First-principles data

formula & symmetry & system & experiment & functional & remark & volume [Å³ per atom] \\
\hline
C$_{12}$H$_{4}$I$_{4}$Se$_{2}$S$_{4}$ & P-1 & - & - & r²SCAN+rVV10 & - & 17.5 \\
Cd$_{4}$Zn$_{2}$S$_{3}$Te$_{3}$ & Cm & -1% biaxial strain in the (001) plane & - & Stillinger-Weber (force field) & - & 26.7 \\
Ni$_{5}$Ge & C2/m & -1% biaxial strain in the (100) plane & - & GGA-PBEsol & - & 10.6 \\
Pb4Fe3O8I & P4/mmm & at 3 GPa & - & SevenNet-0 (machine-learned potential) & - & 15.6 \\
La$_{2}$MnZnAs$_{2}$S$_{2}$ & P-4m2 & -0.5% biaxial strain in the (100) plane & - & MACE-MPA-0 (machine-learned potential) & - & 22.8 \\
PdTeI$_{2}$ & P2$_{1}$/m & - & - & r²SCAN+D3(BJ) & doubtful: this method may have relaxed the cell to another structure than the given one & 30.8 \\
iridium monosilicide (IrSi) & P6$_{3}$/mmc & - & IrSi (Pnma): volume 13.99 Å³/atom (diffraction) & r²SCAN & - & 15.0 \\
chromium monosilicide (CrSi) & P2$_{1}$/c & -2% uniaxial strain along [100] & unstrained CrSi (P213): volume 12.33 Å³/atom (diffraction) & GGA-PBEsol & - & 11.5 \\
Fe3Rh4Si & I4/mmm & - & - & r²SCAN & - & 13.1 \\
C$_{4}$H$_{12}$P$_{10}$S$_{8}$ & P-1 & at 2 GPa & - & PET-MAD-S 1.6+D3(BJ) (machine-learned potential) & doubtful: it relaxed to a cell whose proportions differ from the given one's by over 8% & 14.9 \\
ZrNbS$_{4}$ & P2/m & - & - & GFN1-xTB (tight binding) & doubtful: it relaxed to a cell whose proportions differ from the given one's by over 8% & 18.7 \\
barium zincate (BaZnO$_{2}$) & P3$_{1}$21 & - & volume 17.00 Å³/atom (diffraction) & PET-MAD-S 1.6 (machine-learned potential) & - & 16.8 \\
antifluorite potassium hexachlororhenate(IV) & Fm-3m & +3% uniaxial strain along [001] & unstrained K2ReCl6 (Fm-3m): volume 26.64 Å³/atom (diffraction) & MACE-MPA-0 (machine-learned potential) & not the ground state & 29.5 \\
Ag5Al2 & I4/mmm & at 2.5 GPa & - & r²SCAN & - & 16.2 \\
Ag$_{4}$NpO$_{5}$ & I4/m & - & - & BEEF-vdW & - & 15.5 \\
AgCu$_{3}$ & C2/m & - & - & EAM (force field) & - & 13.4 \\
Ag7Pb & Fm-3m & - & - & LDA & - & 17.2 \\
NbWGe$_{2}$Si$_{2}$ & C2/m & - & - & GGA-PBEsol & - & 14.6 \\
MoIr$_{5}$Si$_{4}$ & P4/mmm & - & - & r²SCAN & - & 13.4 \\
hexagonal ditantalum nitride & P-31m & +2.4% uniaxial strain along [1-100] & - & PET-MAD-S 1.6 (machine-learned potential) & - & 13.5 \\
Sr$_{4}$GaSi$_{3}$ & Pmm2 & -1% uniaxial strain along [001] & - & r²SCAN & - & 28.4 \\
CuSb & P21/m & at 8 GPa & - & r²SCAN & - & 17.4 \\
BaSrSc$_{4}$O$_{8}$ & P-31m & - & - & SG4 & - & 16.5 \\
Ga$_{7}$N$_{5}$P$_{2}$ & R3m & - & - & GGA-PBEsol & - & 13.6 \\